Calculated properties

r2SCAN-L predicts that rock-salt ScAs [Fm-3m] has a volume of 20.5 Å³ per atom. Experimentally, ScAs (Fm-3m) has a volume of 20.39 Å³/atom (diffraction).
SOGGA predicts that AuBa2 [P-3m1] has a density of states within about 0.2 eV of the Fermi level of 0.779 states/eV per atom and a mean Fermi velocity of 4.419 10⁵ m/s.
HSE06 gives FrLiMgTeSe [C2221] a theoretical band gap of 3.19 eV.
r2SCAN gives Pd2ZrO6 [P-31m] a static dielectric constant of 22.9.